compound, symmetry, case, experiment, functional, remark, result
trigonal Al₂B₆N₅P₃, P3m1, -2% axial strain in the [11̄00] direction, -, LAK, -, theoretical E_gap 0.3 eV
tetragonal Cs₂Cd₂SbBi, P4mm, -, -, PET-OMAD-S (machine-learned potential), -, elastic modulus C44 8.41 GPa; Poisson's ratio (Hill) 0.252; polycrystalline P-wave velocity 2.236 km/s; polycrystalline transverse sound velocity 1.287 km/s; θD from elastic constants 128.5 K
MgTi3C, Pm-3m, -, -, HSE06, -, theoretical E_gap 0.0 eV
monoclinic CaAu₂GeS₂Se₂, C2, -, -, r2SCAN, doubtful: it includes the strain energy of another functional's geometry, formation energy per atom -0.7 eV atom⁻¹
CuScTe2, I-42d, -, -, PBEsol, -, hole conductivity effective mass (directional harmonic mean) 1.601 m0
monoclinic Ti₈C₂N₃, C2/m, under 3 GPa, -, GFN1-xTB (tight binding), -, volume per atom 11 Å³/atom
tetragonal CuH₄WNTe₄, I4̄, -, -, rev-vdW-DF2, -, elastic modulus C13 12.49 GPa; elastic modulus C33 49.99 GPa; elastic modulus C44 5.55 GPa; Poisson's ratio (Hill) 0.331
C28H16N2, C2/c, at 3 GPa, -, RS-DDH, -, theoretical E_gap 2.6 eV
y-Y₂Si₂O₇, -, under biaxial strain of +1% in the (001) plane, unstrained Y2Si2O7 (P21/m): volume 12.79 Å³/atom (diffraction), r2SCAN, -, volume per atom 13 Å³/atom
monoclinic NiNb₂S₄Se₂, C2/m, "[001], [010] shear strain component = +3.6%", -, r2SCAN+rVV10, -, electronic density of states near the Fermi level (within about 0.2 eV) 0.175 states/eV per atom
α-B, R3̄m, under biaxial strain of +2.4% in the (112̄0) plane, "B (amorphous): smallest direct gap 1.38 eV (film, from spectral dependence of imaginary permittivity, optical constants)", PBE0, -, theoretical minimum direct energy gap 3.213 eV
orthorhombic AlNbO₄, Cmcm, -, -, r2SCAN, doubtful: two programs disagree under PBEsol, formation energy per atom -3.0 eV atom⁻¹
Zr2WSi2, P4/mbm, -, -, r2SCAN, -, formation energy per atom -0.8 eV atom⁻¹
Ta4RuFe3, P4/mmm, -, -, PBEsol, -, polycrystalline transverse sound velocity 2.272 km/s; θD from elastic constants 313.4 K
hexagonal NbMoIr₆, P6̄m2, -, -, r2SCAN, -, formation energy per atom -0.5 eV atom⁻¹
rhombohedral ZnSc₄As₄S, R3m, -0.5% axial strain in the [112̄0] direction, -, HSE06, -, theoretical E_gap 2.0 eV